DFT results

We ran DFT-PBEsol on Y2AlVO7 (Cm) and found that its avg. NN distance at the Al site (4 neighbors) is 1.783 Å.

When ordered Ge0.5Si0.5O2 (#109) (uniaxial strain ε = +0.5% along [110]) is calculated with HSE06@PBE, the calculated direct band gap is 4.983 eV.

When PdPtSi2 (#11) (uniaxial strain ε = -1.5% along [010]) is calculated with DFT-PBEsol, the cell length a is 5.575 Å, the lattice parameter b is 3.501 Å, the c lattice constant is 6.017 Å, the mass density is 10.11 g/cc, the mean nearest-neighbour distance is 2.428 Å and the shortest Pt–X distance (X in the first shell) is 2.434 Å.

We ran revPBE on Ag3Cu3In2 (#25) (uniaxial strain ε = +2% along [100]) and found that its density of states within about 0.2 eV of the Fermi energy is 0.278 states/eV per atom.

We ran DFT (LDA) on NiTe2 (#205) and found that its polycrystalline P-wave velocity is 4.269 km/s, its transverse sound velocity vt of the polycrystalline aggregate is 2.226 km/s and its θD^el is 269.2 K.

When GaB5N5As (#156) (in the GaB5N5P lattice) is calculated with DFT (LDA), the density of states within about 0.4 eV of the Fermi energy is 0.276 states/eV per atom.

When CoNbSe4 (#187) (-0.5% equibiaxial strain in (0001)) is calculated with vdW-DF-C09, the V/N is 19 A^3/atom.

We ran MACE-MPA-0 (machine-learned potential) on HgZnSiSe2S2 (#81) (+3% equibiaxial strain in (110)) and found that its E_strained − E_unstrained is 9.032 meV atom⁻¹ and its average of the two in-plane principal stresses (tension taken as positive) is 1.855 GPa.

When Mg2HfNbO6 (#123) is calculated with DFT (r2SCAN), the formation energy is -2.6 eV atom⁻¹.

We ran DFT-PBE on hexagonal TaSi2 and found that its density of states within about 0.2 eV of the Fermi energy is 0.332 states/eV per atom.

When AlAs (P63/mmc) is calculated with rev-vdW-DF2 (remark: without LO-TO splitting), the highest-frequency Γ mode without LO–TO splitting is 425 cm-1. In experiments on AlAs (zinc blende, F-43m), the highest zone-centre phonon is 363 cm⁻¹ (Raman).

When ordered PbSe0.5Te0.5 (#166) is calculated with PET-OMat-S (machine-learned potential), the V/N is 33 A^3/atom.